First-principles data

| formula | symmetry | case | method | remark | result | expt. |
|---|---|---|---|---|---|---|
| Be$_{3}$N$_{2}$ | P6$_{3}$/mmc | - | hybrid DFT (HSE06) | - | complexity factor of the holes in HSE06 1.6; hole mass in HSE06, in the lightest direction 1.01 mₑ; hole mass in HSE06, in the heaviest direction 1.79 mₑ; least vertical distance from the holes' band to the next, near its edge, in HSE06 0.01 eV; assured complexity factor of the holes in HSE06 1.6; assured density-of-states mass of the holes in HSE06 1.63 mₑ | - |
| PdTe$_{15}$Zn$_{15}$ | Pmn2$_{1}$ | - | DFT (r2SCAN) | - | density 5.74 g/cm³; energy above competing phases 69 meV/atom; cohesive energy 2.44 eV/atom | - |
| Ba9Sc2Hf6O23F2 | I-4m2 | - | DFT (r2SCAN) | - | bulk modulus 148 GPa | - |
| Zr$_{4}$C$_{3}$H$_{2}$ | R-3m | - | DFT (r2SCAN) | - | formation energy -0.96 eV per atom | - |
| Li$_{5}$NaO$_{24}$SbV$_{5}$Zn$_{6}$ | P1 | - | DFT (PBEsol) | - | shear modulus 20 GPa; Young's modulus 53 GPa | - |
| CuS$_{3}$Ta | Pnma | - | DD-r2SCANH with spin-orbit coupling | - | computed band gap 1.11 eV | optical gap = 1.0 eV (roughly, at an unstated temperature, by diffuse reflectance, on a powder) |
| Cu$_{3}$O$_{4}$Y | Pm-3n | - | DFT (r2SCAN) | - | largest atomic moment 0.34 μB; magnetisation 0.00 T; size of the spin polarisation at Fermi level 0.00 %; lead of parallel spins over the best other order -13 meV per magnetic atom | - |
| Ag$_{2}$CrO$_{2}$ | P-3m1 | - | DFT (r2SCAN) | - | density 7.64 g/cm³; energy above competing phases 8 meV/atom; cohesive energy 4.31 eV/atom; states at Fermi level 0.34 per eV per atom | - |
| As$_{4}$Ga$_{3}$Rh$_{2}$ | P-4m2 | non-spin-polarized | r2SCAN+rVV10 | - | formation energy -0.28 eV per atom | - |
| ReTc$_{3}$ | P6$_{3}$/mmc | - | DFT (r2SCAN) | - | volume 14.3 Å³ per atom | - |
| CaMgAl4O8 | P21/m | - | hybrid DFT (HSE06) | - | electronic permittivity 3.17; lowest optical vibration at Γ 120 cm⁻¹; highest vibration at Γ, with the longitudinal shift 856 cm⁻¹ | - |
| NiZn$_{3}$ | I4/mmm | - | DFT (r2SCAN) | - | density 8.42 g/cm³; energy above competing phases 33 meV/atom; cohesive energy 2.44 eV/atom; states at Fermi level 0.26 per eV per atom | - |
| YGaS3 | Ama2 | - | r2SCAN+rVV10 | - | formation energy -1.56 eV per atom | - |
| C$_{2}$GeTa$_{3}$ | P6$_{3}$/mmc | - | DFT (r2SCAN) | - | volume 13.1 Å³ per atom | - |
| CoSi4 | P4/mmm | - | DFT (PBEsol) | - | shear modulus 89 GPa; Young's modulus 224 GPa | - |
| NiAs-type MgTe | - | - | r2SCAN+rVV10 | - | mean surface energy of the equilibrium shape 0.56 J/m²; share of the equilibrium shape on its main form of face 39 %; flatness of the equilibrium shape 1.08; elongation of the equilibrium shape 1; sphericity of the equilibrium shape 0.96; formation energy of a 5 nm particle -0.893 eV per atom | - |
| Lu2CuAl | P4/mmm | - | DFT (PBEsol) | - | bulk modulus 78 GPa | - |
| GeIn$_{16}$S$_{16}$Te$_{7}$ | Cmm2 | - | HSEsol | - | formation energy -0.52 eV per atom | - |
| Mo$_{2}$NiPt | Pmma | (001) surface plane, non-spin-polarized | DFT (r2SCAN) | - | work function 5.20 eV | - |
| patrónite (S$_{4}$V) | - | - | r2SCAN+rVV10 | - | largest atomic moment 0.96 μB; magnetisation 0.00 T; lead of parallel spins over the best other order -117 meV per magnetic atom | - |
| Al$_{6}$Au$_{3}$Ni$_{2}$Pd$_{6}$Zn | Cm | - | DFT (r2SCAN) | - | net magnetic moment 0.00 μB per atom | - |
| Ag$_{7}$Nb$_{8}$O$_{24}$ | R3 | - | DFT (r2SCAN) | - | density 6.47 g/cm³; energy above competing phases 22 meV/atom; cohesive energy 5.70 eV/atom; states at Fermi level 0.31 per eV per atom | - |
| SrGeOSe2 | P212121 | (102) surface | r2SCAN+rVV10 | - | surface energy 0.57 J/m² | - |
| Ge$_{6}$Si$_{11}$ | R-3m | - | hybrid DFT (HSE06) | - | formation energy 0.06 eV per atom | - |
| NaNb$_{2}$O$_{5}$ | Cmcm | - | DFT (r2SCAN) | - | volume 13.3 Å³ per atom | - |
| BiGa$_{2}$S$_{4}$ | P4/nnc | - | DFT (r2SCAN) | - | computed band gap 2.89 eV | - |
| BaSr8CaBe4Ti2N12 | P4/nmm | - | DFT (r2SCAN) | - | formation energy -1.15 eV per atom | - |
| Sc4CO3 | I4/mmm | - | DFT (r2SCAN) | - | net magnetic moment 0.00 μB per atom | - |
| Cs2Y3BO4N2 | R-3m | - | r2SCAN0 | - | computed band gap 4.03 eV | - |
| Cr$_{2}$N$_{13}$W$_{10}$ | P4/mbm | - | DFT (r2SCAN) | - | net magnetic moment 0.00 μB per atom | - |
| perovskite GaO$_{3}$Y | - | (010) surface plane, against: GaAs | HSE06, as a correction to r2SCAN | about 0.8 eV less on a face of like energy | ionisation energy by HSE06 7.75 eV; electron affinity by HSE06 1.97 eV | - |
| HgLa$_{2}$N$_{10}$Y$_{8}$ | I4/mmm | - | DFT (r2SCAN) | - | mean surface energy of the equilibrium shape 0.48 J/m²; share of the equilibrium shape on its main form of face 63 %; flatness of the equilibrium shape 3.47; elongation of the equilibrium shape 1; sphericity of the equilibrium shape 0.68; formation energy of a 5 nm particle -1.661 eV per atom | - |